First-principles data

orthorhombic TlGaTi2S6 (space group Pmm2)
functional: GGA-PBEsol
lattice constant a: 4.784 Å
lattice constant b: 9.418 Å
lattice constant c: 5.049 Å
density: 4.104 g/cm³
mean distance to the nearest neighbour: 2.330 Å
shortest distance from Ti to its first shell of neighbours: 2.128 Å

WMo (space group Cmmm)
functional: LDA
lattice constant a: 3.129 Å
lattice constant b: 4.420 Å
lattice constant c: 4.432 Å
density: 15.16 g/cm³
mean distance to the nearest neighbour: 2.708 Å
shortest distance from Mo to its first shell of neighbours: 2.708 Å

cubic Al2Cu (space group Fm-3m), at 20 GPa
functional: GGA-PBEsol
lattice constant a: 5.473 Å
density: 4.760 g/cm³
mean distance to the nearest neighbour: 2.370 Å
lab value: Al2Cu (θ, tetragonal, I4/mcm) at ambient pressure: density 4.34 g/cm³

alpha-HScO2 (space group Pnma)
functional: GGA-PBE
lattice constant a: 10.37 Å
lattice constant b: 3.234 Å
lattice constant c: 4.819 Å
density: 3.206 g/cm³
mean distance to the nearest neighbour: 1.464 Å
lab value: HScO2 (orthorhombic, Cmcm): density 3020 kg/m³, or 3.02 g/cm³

wurtzite GaSb (space group P63mc)
functional: GGA-PBE
lattice constant a: 4.379 Å
lattice constant c: 7.219 Å
density: 5.305 g/cm³
mean distance to the nearest neighbour: 2.687 Å
lab value: GaSb (sphalerite, F-43m): density 5.619 g/cm³

orthorhombic platinum monosilicide (space group Pnma), +2% uniaxial strain along [001]
functional: GGA-PBEsol
lattice constant a: 5.563 Å
lattice constant b: 3.577 Å
lattice constant c: 6.046 Å
density: 12.32 g/cm³
mean distance to the nearest neighbour: 2.428 Å
shortest distance from Pt to its first shell of neighbours: 2.428 Å
lab value: PtSi (Pnma): a = 5.577 Å (diffraction, on the paper's own axes); unstrained PtSi (orthorhombic, Pnma): density 12.4 g/cm³ (298 K)

Chevrel-phase Mo6InSe8 (space group R-3), +2% biaxial strain in the (0001) plane
functional: GGA-PBEsol
lattice constant a: 9.619 Å
lattice constant c: 11.77 Å
density: 6.983 g/cm³
mean distance to the nearest neighbour: 2.546 Å
shortest distance from Se to its first shell of neighbours: 2.500 Å
longest distance from Se to its first shell of neighbours: 2.712 Å

h-boron nitride (space group P6_3/mmc), +1% uniaxial strain along [0001]
functional: r²SCAN+rVV10
lattice constant a: 2.501 Å
lattice constant c: 6.597 Å
density: 2.306 g/cm³
mean distance to the nearest neighbour: 1.444 Å
shortest distance from B to its first shell of neighbours: 1.444 Å
longest distance from B to its first shell of neighbours: 1.444 Å
lab value: unstrained BN (hexagonal, P63/mmc): a = 2.5, c = 6.65 Å, density 2.27 g/cm³ (theoretical density)

orthorhombic FeGeSi (space group Fmmm), +1.5% biaxial strain in the (001) plane
functional: GGA-PBEsol
lattice constant a: 4.859 Å
lattice constant b: 8.114 Å
lattice constant c: 8.013 Å
density: 6.584 g/cm³
mean distance to the nearest neighbour: 2.458 Å
shortest distance from Ge to its first shell of neighbours: 2.465 Å

KNbO3 (space group Pm-3m)
functional: GGA-PBEsol
lattice constant a: 3.986 Å
density: 4.720 g/cm³
mean distance to the nearest neighbour: 2.158 Å
shortest distance from K to its first shell of neighbours: 2.819 Å
longest distance from K to its first shell of neighbours: 2.819 Å
lab value: a = 4.02 Å (E2_1 (perovskite type), listed as cubic, diffraction), density 4.634 g/cm³ (cubic perovskite, calculated from crystal structure)

triclinic Re3S4Cl (space group P-1), +3% biaxial strain in the (001) plane
functional: PBE+D3(BJ)
lattice constant a: 6.534 Å
lattice constant b: 6.588 Å
lattice constant c: 8.458 Å
density: 7.199 g/cm³
mean distance to the nearest neighbour: 2.388 Å
shortest distance from Re to its first shell of neighbours: 2.325 Å

ZnCdSn4O6 (space group Cm), +1.5% biaxial strain in the (010) plane
functional: GGA-PBE
lattice constant a: 10.05 Å
lattice constant b: 5.482 Å
lattice constant c: 8.724 Å
density: 5.626 g/cm³
mean distance to the nearest neighbour: 2.161 Å
shortest distance from O to its first shell of neighbours: 2.089 Å

monoclinic SiCO4 (space group P2_1), +1.2% biaxial strain in the (001) plane
functional: GGA-PBEsol
lattice constant a: 4.532 Å
lattice constant b: 4.320 Å
lattice constant c: 6.176 Å
density: 2.859 g/cm³
mean distance to the nearest neighbour: 1.457 Å
shortest distance from O to its first shell of neighbours: 1.372 Å

alpha-cristobalite SiO2 (space group P43212)
functional: GGA-PBE
lattice constant a: 5.074 Å
lattice constant c: 7.074 Å
density: 2.191 g/cm³
mean distance to the nearest neighbour: 1.636 Å
shortest distance from Si to its first shell of neighbours: 1.636 Å
longest distance from Si to its first shell of neighbours: 1.636 Å
lab value: a = 4.96, c = 6.94 Å (α-cristobalite), density 2.3 g/cm³ (cristobalite, tetragonal)

Ti3Co2Al2 (space group C2/m), -1.5% biaxial strain in the (001) plane
functional: GGA-PBEsol
lattice constant a: 10.23 Å
lattice constant b: 2.851 Å
lattice constant c: 6.681 Å
density: 5.503 g/cm³
mean distance to the nearest neighbour: 2.487 Å
shortest distance from Al to its first shell of neighbours: 2.452 Å

rhombohedral Mg2TiGeO6 (space group R3), -0.8% biaxial strain in the (0001) plane
functional: GGA-PBE
lattice constant a: 5.022 Å
lattice constant c: 13.99 Å
density: 4.322 g/cm³
mean distance to the nearest neighbour: 1.910 Å
shortest distance from Ge to its first shell of neighbours: 1.861 Å
longest distance from Ge to its first shell of neighbours: 2.016 Å

wolframite-type zinc tungsten oxide
functional: GGA-PBEsol
lattice constant a: 4.671 Å
lattice constant b: 5.717 Å
lattice constant c: 4.927 Å
density: 7.905 g/cm³
mean distance to the nearest neighbour: 1.881 Å
β of the conventional cell: 90.61 °
lab value: a = 4.693, b = 5.721, c = 4.928 Å (diffraction, on the paper's own axes), density 7.872 g/cm³ (wolframite, 298 K, X-ray diffraction)

rhombohedral TlLuS2 (space group R-3m), +2% uniaxial strain along [0001]
functional: GGA-PBEsol
lattice constant a: 3.850 Å
lattice constant c: 22.61 Å
density: 7.612 g/cm³
mean distance to the nearest neighbour: 2.802 Å
shortest distance from Lu to its first shell of neighbours: 2.674 Å
longest distance from Lu to its first shell of neighbours: 2.674 Å
lab value: unstrained TlLuS2 (alpha-NaFeO2 type, R-3m): a = 3.98, c = 22.59 Å

rock-salt caesium fluoride (space group Fm-3m), at 1 GPa
functional: r²SCAN
lattice constant a: 5.944 Å
density: 4.803 g/cm³
mean distance to the nearest neighbour: 2.972 Å
shortest distance from Cs to its first shell of neighbours: 2.972 Å
longest distance from Cs to its first shell of neighbours: 2.972 Å
change in volume: -3.450 %
lab value: CsF (Fm-3m) at ambient pressure: density 4.64 g/cm³ (single crystal); CsF (cF8, Fm-3m) at ambient pressure: a = 6.01 Å

tetragonal iron monosulfide (space group P4/nmm)
functional: rev-vdW-DF2
lattice constant a: 3.572 Å
lattice constant c: 4.967 Å
density: 4.607 g/cm³
mean distance to the nearest neighbour: 2.165 Å
lab value: a = 3.684 Å (mackinawite), density 4.3 g/cm³ (mackinawite, natural mineral, minor Ni, calculated from X-ray cell)

orthorhombic RbGaMnO4 (space group Imm2)
functional: PBE+U
lattice constant a: 5.625 Å
lattice constant b: 8.991 Å
lattice constant c: 10.20 Å

hexagonal CsBa2AsBr2 (space group P-6m2), +0.75% biaxial strain in the (0001) plane
functional: GGA-PBE
lattice constant a: 4.754 Å
lattice constant c: 13.06 Å
density: 4.171 g/cm³
mean distance to the nearest neighbour: 3.453 Å
shortest distance from As to its first shell of neighbours: 3.297 Å
longest distance from As to its first shell of neighbours: 3.297 Å

CaGe2 (space group P63mc), +1% biaxial strain in the (0001) plane
functional: GGA-PBEsol
lattice constant a: 4.033 Å
lattice constant c: 9.968 Å
density: 4.383 g/cm³
mean distance to the nearest neighbour: 2.698 Å
shortest distance from Ge to its first shell of neighbours: 2.560 Å
longest distance from Ge to its first shell of neighbours: 2.560 Å

tetragonal lanthanum orthoniobate, at 9 GPa
functional: GGA-PBE
lattice constant a: 5.331 Å
lattice constant c: 11.33 Å
density: 6.103 g/cm³
mean distance to the nearest neighbour: 1.965 Å
shortest distance from La to its first shell of neighbours: 2.455 Å
longest distance from La to its first shell of neighbours: 2.461 Å
lab value: LaNbO4 (monoclinic, C2/c) at ambient pressure: density 5.906 g/cm³ (powder, X-ray density, XRD unit cell)

trigonal Pt4AlTlP3I3 (space group P3m1), -1.5% uniaxial strain along [0001]
functional: GGA-PBEsol
lattice constant a: 7.369 Å
lattice constant c: 5.429 Å
density: 9.659 g/cm³
mean distance to the nearest neighbour: 2.513 Å
shortest distance from Tl to its first shell of neighbours: 2.887 Å
longest distance from Tl to its first shell of neighbours: 2.972 Å

rock-salt LaAs (space group Fm-3m)
functional: GGA-PBEsol
lattice constant a: 6.111 Å
density: 6.225 g/cm³
mean distance to the nearest neighbour: 3.055 Å
lab value: a = 6.137 Å (NaCl type)

orthorhombic MnFe2Ni3 (space group Pmma)
functional: GGA-PBE
lattice constant a: 5.057 Å
lattice constant b: 2.523 Å
lattice constant c: 10.72 Å
density: 8.322 g/cm³
mean distance to the nearest neighbour: 2.518 Å
shortest distance from Mn to its first shell of neighbours: 2.523 Å

monoclinic NaLiAl2O4 (space group Pc), -2% biaxial strain in the (100) plane
functional: GGA-PBE
lattice constant a: 5.150 Å
lattice constant b: 6.672 Å
lattice constant c: 5.297 Å
density: 2.698 g/cm³
mean distance to the nearest neighbour: 1.852 Å
shortest distance from Al to its first shell of neighbours: 1.745 Å

trigonal GeSi3 (space group P3m1), +2.4% biaxial strain in the (0001) plane
functional: GGA-PBEsol
lattice constant a: 3.955 Å
lattice constant c: 6.331 Å
density: 3.038 g/cm³
mean distance to the nearest neighbour: 2.390 Å
shortest distance from Si to its first shell of neighbours: 2.369 Å
longest distance from Si to its first shell of neighbours: 2.420 Å

orthorhombic NbW2MoSe8 (space group Pmm2), -1.5% biaxial strain in the (010) plane
functional: PBE+D3(BJ)
lattice constant a: 3.267 Å
lattice constant b: 12.71 Å
lattice constant c: 5.661 Å
density: 8.391 g/cm³
mean distance to the nearest neighbour: 2.532 Å
shortest distance from Mo to its first shell of neighbours: 2.527 Å

SnGeTe2 (space group Pmn21), at 3 GPa
functional: rev-vdW-DF2
lattice constant a: 4.222 Å
lattice constant b: 11.62 Å
lattice constant c: 4.476 Å
density: 6.751 g/cm³
mean distance to the nearest neighbour: 2.871 Å
shortest distance from Ge to its first shell of neighbours: 2.763 Å

trigonal Mg2ZnO3 (space group P-3m1)
functional: r²SCAN
lattice constant a: 2.991 Å
lattice constant c: 14.61 Å
density: 4.751 g/cm³
mean distance to the nearest neighbour: 2.105 Å
shortest distance from O to its first shell of neighbours: 2.095 Å
longest distance from O to its first shell of neighbours: 2.135 Å